## Fe₃Ga₂(10-11) (space group R-3m, rhombohedral)
r²SCAN results
work function: 4.4 eV

## Zr₃SnN₂(10-11) (space group P6₃/mmc, hexagonal)
r²SCAN results
surface energy: 1.6 J/m²

## FeGe (space group Pnma, orthorhombic)
r²SCAN results
volume: 14 Å³ per atom
experimental value: FeGe (P213): volume 12.89 Å³/atom (diffraction)

## Cu₃AuGa (space group Pnma, orthorhombic)
r²SCAN results
energy of formation: -0.1 eV per atom

## TaMo2O8 (space group Cm)
r2SCAN+U results
net moment: 0.0 μB per atom

## LuAl₃C₃ (space group P6₃/mmc, hexagonal)
r2SCAN, harmonic results
lowest optical phonon at Γ (negative if imaginary) by r2SCAN: 59 cm⁻¹
highest phonon at Γ without the LO shift by r2SCAN: 847 cm⁻¹
lowest phonon among the waves that double the cell (negative if imaginary) by r2SCAN: -89 cm⁻¹
most imaginary phonon (negative, or 0 if there is none) by r2SCAN: -89 cm⁻¹
top of the phonon spectrum by r2SCAN: 847 cm⁻¹

## NiSi2 (space group Fm-3m), (111) surface, sites: 1
RPA, on RPBE's structures results
adsorption energy of H in the RPA: -0.20 eV
adsorption energy of S in the RPA: -0.75 eV
adsorption energy of H less that of S in the RPA: 0.55 eV

## Li₂MgSnS₄ (space group I-4, tetragonal)
HSE results
energy of formation: -1.2 eV per atom

## BaTa2O6 (space group Pbam)
HSEsol results
net moment: 0.0 μB per atom

## Fe₃Ge(111) (space group Pm-3m, cubic)
r²SCAN results
adsorption energy of O by r2SCAN: -0.82 eV
adsorption energy of N by r2SCAN: -0.32 eV
adsorption energy of N less that of O by r2SCAN: 0.505 eV

## Ta₂N₃ (space group Ia-3, cubic)
r²SCAN results
shear modulus: 81 GPa
Young's modulus: 221 GPa

## V₃O₅ (space group P2/c, monoclinic)
r2SCAN+U results
volume: 10 Å³ per atom
experimental value: volume 10.24 Å³/atom (diffraction)

## YGeSi (space group Cmcm, orthorhombic)
r²SCAN results
energy of formation: -0.6 eV per atom

## RbNa(OH)₂ (space group I4/mcm, tetragonal)
r2SCAN+rVV10 results
bulk modulus: 32 GPa

## Bi₃MnNb₁₂O₃₆ (space group P1, triclinic)
HSEsol results
density: 6.05 g/cm³
energy above competing phases: 34 meV/atom

## MgHf3N4 (space group R-3m), (01-18) surface
RPBE results
adsorption energy of whole N2 in RPBE: -0.33 eV

## Fe₂RhPt₄Cu(001) (space group P4mm, tetragonal)
r²SCAN results
surface energy: 1.8 J/m²

## La4Sn2Sb (space group I-42d), (100) surface
r²SCAN results
remark: on the second side of (100), next to La
barrier to splitting adsorbed CH4 in r2SCAN: 0.86 eV
barrier to splitting gaseous CH4 in r2SCAN: 0.664 eV
energy of CH4's fragments side by side in r2SCAN: -0.74 eV
transition-state energy for splitting CH4 in r2SCAN: 0.66 eV

## monoclinic Ga₂S₃(130)
r²SCAN results
surface energy: 0.6 J/m²

## KErTe₂ (space group R-3m, rhombohedral)
r2SCAN+rVV10 results
remark: 4f moments left out
net moment: 0.0 μB per atom

## ScBC(0001) (space group P6₃/mmc, hexagonal)
RPA, on RPBE's structures results
adsorption energy of CO in the RPA: -1.24 eV

## BaPt2Al (space group Pmmn), (100) surface
RPA, on RPBE's structures results
adsorption energy of H in the RPA: -0.52 eV
adsorption energy of CO in the RPA: -1.28 eV
adsorption energy of H less that of CO in the RPA: 0.76 eV

## CaHf₂N₃ (space group Pnma, orthorhombic)
r²SCAN results
energy of formation: -1.8 eV per atom

## TiNbN₂ (space group Pmmn, orthorhombic), neutral N vacancy defect
r²SCAN results
change of the net moment by a vacancy: 0.00 μB

## Sc4Co7Ge6 (space group Im-3m)
r²SCAN results
bulk modulus: 143 GPa

## La3BiO6 (space group Ibca)
r²SCAN results
bulk modulus: 120 GPa

## rock-salt MgS (space group Fm-3m, cubic)
a hybrid's calculation of manganese's light (HSE06 ΔSCF on r2SCAN+U's structure, scaled to measurement) results
energy of Mn²⁺'s emission: 1.91 eV

## Ca₄Ni₂CuC₅(111) (space group C2/m, monoclinic), nonmagnetic calculation
r²SCAN results
work function: 2.4 eV

## Sr₄Sn₃O₁₀ (space group I4/mmm, tetragonal)
r²SCAN results
volume: 14 Å³ per atom

## domeykite (Cu₃As)
GGA-PBEsol results
shear modulus: 42 GPa
Young's modulus: 113 GPa

## BiCoO(PO₄) (space group P2₁/c, monoclinic)
r2SCAN+U results
theoretical least direct gap: 3.71 eV

## Pt2CdSb (space group Fm-3m), (111) surface
r2SCAN+rVV10 results
surface energy: 0.7 J/m²